Calculated properties

Q: What does DFT (PBE) give for a thin (110)-oriented layer of ZnNi (about 8 Å thick)?
A: The work function Φ is 4.48 eV.

Task: estimate the vdW-DF-C09 result for a (100)-oriented surface of orthorhombic NiSi (nickel monosilicide) (No. 59) (10.4 Å film).
Answer: work function Φ 4.59 eV
Measurements on NiSi (Pnma) find a work function of 4.84 eV.

Q: What does DFT (PBEsol) give for orthorhombic NbTiSi$_2$(100) surface (No. 71) (7.1 Å film)?
A: The work function Φ is 3.76 eV.

Q: What does DFT (r2SCAN) give for a thin (001)-oriented layer of Ti (titanium) (about 12 Å thick)?
A: The work function Φ is 4.04 eV.

Q: What does DFT-LDA give for a (100)-oriented surface of vanadium(IV) oxide(R) (4.6 Å film) (remark: doubtful)?
A: The work function Φ is 5.63 eV.
Measurements on VO2 (P21/c) find a work function of 4.81 eV.

Q: What does DFT (PBE) give for the (101) surface of Ca3Cu2O4Cl2 (I4/mmm) (3.8 Å film)?
A: The work function Φ is 5.20 eV.

Task: estimate the DFT (r2SCAN) result for a (100)-oriented surface of tetragonal YNi$_2$B$_2$C (yttrium nickel borocarbide) (No. 139) (7.0 Å film).
Answer: work function Φ 4.06 eV

Q: What does DFT (PBE) give for L10 iron platinum(101) surface (8.7 Å film)?
A: The work function Φ is 5.00 eV.

Q: What does DFT (PBEsol) give for a (110) film of Au3CuIn2 (about 8 Å thick, with Al for the outermost In) (remark: doubtful)?
A: The work function Φ is 4.82 eV.

Task: estimate the DFT (PBE) result for hexagonal CrTiP(10$\bar{1}$0) surface (No. 189) (5.5 Å film) (remark: doubtful).
Answer: work function Φ 4.05 eV

Task: estimate the DFT (PBEsol) result for the (100) surface of LaMnAs (P4/nmm) (6.0 Å film).
Answer: work function Φ 2.71 eV

Q: What does DFT (PBEsol) give for tetragonal NiRuHf$_2$(110) surface (No. 123) (6.7 Å film)?
A: The work function Φ is 4.19 eV.

Task: estimate the DFT (PBE) result for a (111)-oriented surface of Rh (elemental rhodium) (4.4 Å film).
Answer: work function Φ 5.18 eV
In experiments on the (111) surface of Rh (Fm-3m), the work function is 5.46 eV (single crystal, (111) face, recommended value from a review of measurements).

Q: What does optB88-vdW give for tetragonal CuPtHf$_2$(110) surface (No. 123) (9.4 Å film)?
A: The work function Φ is 4.30 eV.

Q: What does DFT (PBEsol) give for the (10-10) surface of hcp Pd (P63/mmc) (7.1 Å film) (remark: doubtful: the cells may differ in a second way, such as a distortion that only some of them made, so their differences needn't come from the stated change)?
A: The work function Φ is 5.41 eV.
In the lab, Pd (Fm-3m) shows a work function of 4.98 eV.

Task: estimate the DFT (PBEsol) result for a (10$\bar{1}$1)-oriented surface of rhombohedral Ag (metallic silver) (No. 166) (7.4 Å film).
Answer: work function Φ 4.54 eV
As measured, Ag (Fm-3m) has a work function of 4.46 eV (average value).

Q: What does DFT (PBE) give for the (100) surface of TiRuO4 (P-421m) (9.3 Å film)?
A: The work function Φ is 6.34 eV.

Q: What does DFT (PBE) give for orthorhombic TiHfN(100) surface (No. 31) (7.9 Å film)?
A: The work function Φ is 3.26 eV.

Task: estimate the DFT-LDA result for a (100)-oriented surface of tetragonal TiAl (titanium monoaluminide) (No. 129) (5.6 Å film).
Answer: work function Φ 3.82 eV

Task: estimate the r²SCAN+rVV10 result for a (10-10) film of CrTe (about 10 Å thick, with Se for the outermost Te).
Answer: work function Φ 4.68 eV

Q: What does PBE+D3(BJ) give for a thin (0001)-oriented layer of K (elemental potassium) (about 8 Å thick, with Rb for the outermost K)?
A: The work function Φ is 2.38 eV.

Q: What does DFT (PBEsol) give for orthorhombic Fe$_2$Ru(100) surface (No. 69) (7.2 Å film)?
A: The work function Φ is 3.74 eV.

Q: What does DFT (PBEsol) give for the (10-11) surface of trigonal Te (P3221) (11.6 Å film)?
A: The work function Φ is 4.61 eV.
Measurements on Te (P3121) find a work function of 4.73 eV (thermal work function).

Q: What does DFT (PBEsol) give for trigonal CV$_2$(11$\bar{2}$0) surface (No. 164) (5.7 Å film)?
A: The work function Φ is 3.81 eV.